hexagonal tungsten monocarbide by HSE06 => volume 10.3 Å³/atom [experimental value: volume 10.38 Å³/atom (diffraction)]
α-bismuth sesquioxide by HSEsol => theoretical bandgap 3.35 eV [experimental value: band gap 2.85 eV (α, monoclinic)]
A15 trimolybdenum silicide (Pm-3n, No. 223) by AM05 => cell parameter a 4.853 Å [experimental value: a = 4.888 Å (A15)]
chalcopyrite CuGaS2 (I-42d) by r²SCANh => elastic stiffness c33 121 GPa, elastic stiffness c44 54.7 GPa, elastic stiffness c66 54.8 GPa
nickelphosphide (trinickel phosphide) by PBE0 => formation enthalpy -0.45 eV atom⁻¹ [experimental value: formation enthalpy -202.5 kJ/mol, or -0.5247 eV/atom (Fe3P type, from red phosphorus)]
Bi2MoO6 (P2_1/c, No. 14) by PBE+U => theoretical bandgap 2.71 eV [experimental value: Bi2MoO6 (orthorhombic Aurivillius, Pca21): band gap 2.54 eV (powder, UV-vis diffuse reflectance)]
Cr2(SO4)3 (chromic sulphate) (R-3, No. 148) by r²SCAN+D4 (remark: in its own antiferromagnetic order) => net magnetic moment μ 0.00 μ_B/atom
Y-124 (Y124) by PBE0 => formation enthalpy -1.72 eV atom⁻¹
ZnAl2O4 spinel (Fd-3m) by revPBE => formation enthalpy -2.44 eV atom⁻¹ [experimental value: formation enthalpy -2067 kJ/mol (cubic)]
rhombohedral tetraboron carbide (R-3m, No. 166) by HSEsol (remark: of the electrons alone, at long wavelengths) => index of refraction 2.70, birefringence δ 0.250 [experimental value: refractive index 3.19 (at 18500 nm)]
Tl6SeI4 (thallium selenide iodide) (P4/mnc, No. 128) by r²SCAN+rVV10 => volume 36.7 Å³/atom [experimental value: volume 37.04 Å³/atom (diffraction)]
o-terbium manganite by r²SCAN+U => volume 11.4 Å³/atom [experimental value: volume 11.43 Å³/atom (diffraction)]